Simulation summary

TM run on Cd6Te5Se (P31m) finished: reciprocal of the direction-averaged inverse hole effective mass = 0.232 mₑ, mixing energy relative to CdSe and CdTe in the P63mc structure = 3.403 meV per atom
AFQMC run on Ba2S3 (P-1) finished: cohesive energy = 4.386 eV per atom
r2SCAN+SOC run on Nb3CuAu2Zn6 (Cmmm), -3.6% uniaxial strain along [010] finished: volume per atom = 15.2 Å³ per atom
PET-OMat-S (machine-learned potential) run on CaRuSn (P4/nmm) finished: volume per atom = 24.2 Å³ per atom
SevenNet-0 (machine-learned potential) run on CdAgCl3 (P-31m) finished: volume per atom = 27.0 Å³ per atom
HSE06 run on CuCNS (P63mc), +0.5% biaxial strain in the (10-10) plane finished: computed band-gap energy = 3.24 eV; vs lab value: unstrained CuCNS (P63mc): band gap 3.6 eV
PBEsol run on TaTiMoRh (P4mm) finished: frequency of the lowest Γ-point optical mode (negative values denote imaginary frequencies) = 102.6 1/cm, ab-plane electron-phonon resistivity at 300 K = 16.76 μΩ cm, c-axis electron-phonon resistivity at 300 K = 31.88 μΩ cm, EPC constant λ = 0.226, 300 K electron mean free path = 12.13 nm
HSE06 run on La3GaO6 (Cmc21), at 12 GPa finished: computed band-gap energy = 5.76 eV